As measured, GaAs (P63mc) has a highest zone-centre phonon of 267 cm⁻¹ (nanostructure, Raman scattering at room temperature). Within GFN1-xTB (tight binding), wurtzite gallium arsenide (+3.6% [0001] uniaxial strain, lateral dimensions fixed) (remark: without LO-TO splitting) is found to have a highest Γ-point phonon frequency of 208 cm⁻¹.

the Ag-Ga-Al compound Ag4GaAl7 [R3m] was studied in MACE-MPA-0 (machine-learned potential) (remark: without LO-TO splitting), where its highest Γ-point phonon frequency equals 237 cm⁻¹.

Within DFT-PBE, titanium platinum silicide (TiPtSi) [Pnma] ((001) in-plane biaxial strain of +0.8%) (remark: without LO-TO splitting) is found to have a highest Γ-point phonon frequency of 429 cm⁻¹.

Experiment gives Ge (Fd-3m) a highest zone-centre phonon of 300.7 cm⁻¹ (diamond, single crystal, 298 K, Raman scattering). Within DFT (LDA), alpha-germanium (remark: without LO-TO splitting) is found to have a highest Γ-point phonon frequency of 294 cm⁻¹.

cadmium mercury iodide (CdHgI4) [P-4m2] ((001) in-plane biaxial strain of -2.25%, no out-of-plane cell relaxation) was studied in PBE+D3 (remark: without LO-TO splitting), where its highest Γ-point phonon frequency equals 172 cm⁻¹.

Within PET-OMAD-S (machine-learned potential), K5SCl3 [P-62m] (remark: without LO-TO splitting) is found to have a highest Γ-point phonon frequency of 195 cm⁻¹.

Hg6SeSTe4 [C222] was studied in Stillinger-Weber (force field) (remark: without LO-TO splitting), where its highest Γ-point phonon frequency equals 319 cm⁻¹.

Within SevenNet-l3i5 (machine-learned potential), the Au-Cu-Sn-Bi compound AuCuSnBi [P3m1] ((11-20) in-plane biaxial strain of +1%) (remark: without LO-TO splitting) is found to have a highest Γ-point phonon frequency of 144 cm⁻¹.